First-principles data

DFT-HSE06 predicts that MnIn2I8 (#12) has a calculated band gap of 2.5 eV.

DFT-HSE06 predicts that BiWO4 (#63) has a calculated band gap of 0.0 eV.

DFT-HSE06 gives Rb2CaSi4O10 (P-1) a calculated band gap of 6.0 eV.

GW (G0W0 from r2SCAN) predicts that high-temperature clinoenstatite (magnesium metasilicate) (#15) has a calculated band gap of 8.3 eV. Experiment gives MgSiO3 (enstatite, Pbca) a band gap of 8.8 eV (300 K, normal-incidence specular reflectance).

DFT-HSE06 gives SrGeOS2 (#19) a calculated band gap of 4.4 eV. Experiment gives it a band gap of 3.9 eV (298 K, UV-vis diffuse reflectance).

DFT-HSE06 predicts that Lu2GeO5 (#62) has a calculated band gap of 5.3 eV.

DFT-r2SCAN gives Li8USe6 (#148) a calculated band gap of 1.0 eV.

DFT-r2SCAN predicts that LaRh2Ga3 (#63) has a calculated band gap of 0.0 eV.